{"compound": "BaTl2Se2O8", "space_group": "R-3m, No. 166", "method": "MS0", "V/N [Å³ per atom]": 17.4}
{"compound": "TaCo2", "space_group": "Fd-3m", "system": "+1.5% biaxial strain in the (001) plane", "method": "EAM (force field)", "V/N [Å³ per atom]": 13.2, "observed": "unstrained TaCo2 (Fd-3m): volume = 12.59 Å³/atom (diffraction)"}
{"compound": "VW4S6Se4", "space_group": "P3m1, No. 156", "method": "rVV10", "V/N [Å³ per atom]": 19.6}
{"compound": "Mg3PtPd8", "space_group": "R-3m, No. 166", "method": "DFT (PBEsol)", "V/N [Å³ per atom]": 16.7}
{"compound": "Mg5Zn", "space_group": "Pmma, No. 51", "method": "HSE06 hybrid DFT", "V/N [Å³ per atom]": 21.5}
{"compound": "PdAu4Ag3", "space_group": "I4/mmm", "method": "SevenNet-l3i5 (machine-learned potential)", "V/N [Å³ per atom]": 17.7}
{"compound": "Cu2HgSnS2Se2", "space_group": "Ama2", "method": "r2SCAN meta-GGA", "V/N [Å³ per atom]": 22.9}
{"compound": "2H-niobium diselenide", "system": "under uniaxial strain of +1.5% in the [1-100] direction", "method": "rVV10", "V/N [Å³ per atom]": 23.2, "observed": "unstrained NbSe2 (P63/mmc): volume = 21.44 Å³/atom (diffraction)"}
{"compound": "YPd4Cu2Si", "space_group": "R-3m", "system": "-1.5% biaxial strain in the (0001) plane", "method": "DFT (PBEsol)", "V/N [Å³ per atom]": 14.7}
{"compound": "AgSnTlS3", "space_group": "Cmcm", "system": "-1.6% biaxial strain in the (001) plane", "method": "DFT (PBEsol)", "V/N [Å³ per atom]": 22.0}
{"compound": "In2Al10AsP7Sb4", "space_group": "Cm, No. 8", "method": "r2SCAN meta-GGA", "V/N [Å³ per atom]": 24.4}
{"compound": "Sc2In3YSb6", "space_group": "P3m1, No. 156", "method": "DFT (PBEsol)", "V/N [Å³ per atom]": 26.9}
{"compound": "C4N5S3", "space_group": "P-1, No. 2", "system": "under uniaxial strain of -2% in the [010] direction", "method": "HSE06+D3(BJ)", "V/N [Å³ per atom]": 13.4, "observed": "unstrained C4N5S3 (P-1): volume = 14.26 Å³/atom (293 K, diffraction)"}
{"compound": "CaMgY2O8", "space_group": "Cm", "method": "r2SCAN meta-GGA", "V/N [Å³ per atom]": 12.8}
{"compound": "Fe7Pt3PdNi3", "space_group": "P4mm, No. 99", "method": "r2SCAN meta-GGA", "V/N [Å³ per atom]": 12.8}
{"compound": "Os4IrCoSi2", "space_group": "P-4m2, No. 115", "method": "r2SCAN meta-GGA", "V/N [Å³ per atom]": 13.1}